## hcp Sc [P63/mmc], (10-12) surface
DFT (PBE) results
electron work function: 2.97 eV
experimental value: Sc (P63/mmc): work function 3.5 eV

## Ru2TiSi [Fm-3m], (110) surface
DFT (r2SCAN) results
electron work function: 4.36 eV

## NiCuBe₆ [P6̄m2, #187], (112̄0) surface plane, no spin
DFT (PBE) results
electron work function: 4.54 eV

## Th3Rh [Pnma], (010) surface
DFT (r2SCAN) results
electron work function: 2.74 eV

## SrTh₄Co₃Ni [Pmmn, #59], (001) surface plane, no spin
r²SCAN+rVV10 results
electron work function: 2.49 eV

## MgAu9 [P2/m], (001) surface
DFT (r2SCAN) results
electron work function: 5.14 eV

## CaAu [P2₁/m, #11], (001) surface plane
DFT (PBE) results
electron work function: 2.83 eV

## OsAl [Pm3̄m, #221], (111) surface plane
DFT (PBE) results
electron work function: 4.79 eV